Calculated properties

## Ca2ZnP2 [I4/mmm]
DFT (PBEsol) results
crystal density: 2.742 g/cm3
average nearest-neighbor distance: 2.451 Å
lattice parameter a: 4.113 Å
unit cell dimension c: 14.85 Å
mean first-shell distance at the P site: 2.186 Å

## ZrNbCN [P4/mmm], -1.5% uniaxial strain along [001]
CHGNet 0.3.0 (machine-learned potential) results
cell volume per atom: 11.9 Å³/atom

## cuprite copper(I) oxide
PBE+D3(BJ) results
harmonic mean of the directional hole effective masses: 0.425 m₀
observed: hole mass = 0.58 m_e (cyclotron resonance)

## WMoS4 [Pm], under biaxial strain of +1% in the (001) plane
HSE06@PBE results
calculated band gap: 1.28 eV
observed: unstrained WMoS4 (alloy, P63/mmc): band gap = 1.4 eV (photoluminescence at ambient conditions)